First-principles data

AsOFCl2 (space group No. 14), at 1 GPa
functional: HSE06+D3
computed direct band gap: 5.080 eV

C7H3F2N (space group No. 11), at 3 GPa
functional: HSE06+D3
computed direct band gap: 4.249 eV
harmonic average of the effective mass of holes over crystal directions: 2.281 m_0

C4H20B4Cl2N2O6 (space group No. 2), +2.4% uniaxial strain along [010]
functional: rMS-RPBEl
computed direct band gap: 4.258 eV

CdAg2GeTe3Se (space group No. 8)
functional: HSE06 hybrid DFT
computed direct band gap: 0.560 eV
harmonic average of the effective mass of holes over crystal directions: 0.189 m_0

AlLiSiGeO6 (space group No. 3)
functional: PBE0
computed direct band gap: 7.199 eV

NbAs2 (space group No. 12), started as C2/m
functional: B3PW91
remark: doubtful
computed direct band gap: 0.683 eV

Xe (space group No. 229), at 1 GPa
functional: GW (G0W0@HSE06)
computed direct band gap: 9.518 eV
median optical transition energy: 13.11 eV
measured: Xe (Fm-3m) at ambient pressure: band gap 9.28 eV (experimental value quoted from Haensel et al.)

GaHg2AgSe3S (space group No. 8)
functional: r2SCAN meta-GGA
computed direct band gap: 0.173 eV